First-principles data

* Ta2O5 (Cmmm), N substituting for O (site 3 of 3), under +1.5% of biaxial strain in the (001) plane, 1 in 20: DFT (PBE) length of lattice vector a 3.929 Å, unit-cell parameter b 13.35 Å, cell parameter along the c axis 3.886 Å, doped-site bond distance d_avg, averaged over the 2 nearest neighbours 1.973 Å, volume change per atom 0.184 %
* tetragonal Cr2Nb2CN (#99): DFT (PBEsol) (remark: without LO-TO splitting) maximum zone-center phonon frequency (no LO-TO splitting) 643 cm⁻¹
* trigonal ZrPI (#156), freestanding sheet, N = 2 layers: hybrid DFT (HSE06) calculated Eg (direct) 1.363 eV
* YLuS3 (R32): DFT (r2SCAN) ρ 4.865 g/cm³, average nearest-neighbor distance ⟨dNN⟩ 2.680 Å, length of lattice vector a 6.810 Å, cell parameter along the c axis 18.36 Å, mean nearest-neighbour (NN) distance of sulfur for a coordination number of 4 2.719 Å
* Zr2CS MAX phase, nitrogen replacing carbon, 25% N substitution: WC density of states within about 0.4 eV of the Fermi energy 0.297 states/eV per atom
* B1 InAs (0 0 1), t_film = 8.6 Å: PBE+D3(BJ) (remark: doubtful: it includes the strain energy of another functional's geometry) E_surf 0.6 J/m^2; vs lab value: InAs (F-43m): surface energy 0.43 J/m² (single crystal, (110) face, indentation)
* rhombohedral TaLiO3 (#167): DFT (r2SCAN) volume per atom 11 Å³/atom; vs lab value: TaLiO3 (R3c): volume 10.56 Å³/atom (diffraction)
* monoclinic Ge2Sn3SiN8 (#6), aluminum replacing tin (site 2 of 3), site fraction 1/6: DFT (PBEsol) length of lattice vector a 8.422 Å, unit-cell parameter b 3.183 Å, cell parameter along the c axis 8.299 Å, doped-site bond distance d_avg, averaged over the 4 nearest neighbours 1.866 Å, volume change per atom -1.251 %
* trigonal Al2AsSb (#156), neutral arsenic on the antimony site (site 3 of 3), pure-element reservoirs, 48-atom supercell: MACE-MPA-0 (machine-learned potential) formation energy E_f -0.7 eV
* alpha-Mn2O3 (#206), neutral manganese vacancy (site 1 of 2), supercell size: 40 atoms: PBEsol+U total magnetic moment per cell 57 μB, largest single-site spin moment (m_max) 3.930 μB
* RuAl2B6 (R-3m), neutral B-on-Al antisite, 36-atom cell, from the pure elements: DFT (r2SCAN) formation energy E_f 0.2 eV
* orthorhombic MoHfSi (0 0 1) (#62), t_film = 4.1 Å: DFT (PBE) E_surf 2.4 J/m^2
* rhombohedral Zn2HgCd2S5 (#160): Stillinger-Weber (force field) K0 78 GPa
* Y3LuAl2O9 (P31m): DFT (r2SCAN) ρ 5.608 g/cm³, average nearest-neighbor distance ⟨dNN⟩ 2.013 Å, length of lattice vector a 5.868 Å, cell parameter along the c axis 6.351 Å, mean nearest-neighbour (NN) distance of lutetium for a coordination number of 4 2.320 Å, mean nearest-neighbour (NN) distance of aluminum for a coordination number of 4 1.816 Å
* monoclinic PtSnS4 (#10): DFT (LDA) (remark: doubtful: it includes the strain energy of another functional's geometry) E_f -0.5 eV atom⁻¹
* alpha-Ge3N4, neutral nitrogen vacancy (site 1 of 4), supercell size: 28 atoms: DFT (LDA) (remark: doubtful) total magnetic moment per cell 0.000 μB, largest single-site spin moment (m_max) 0.000 μB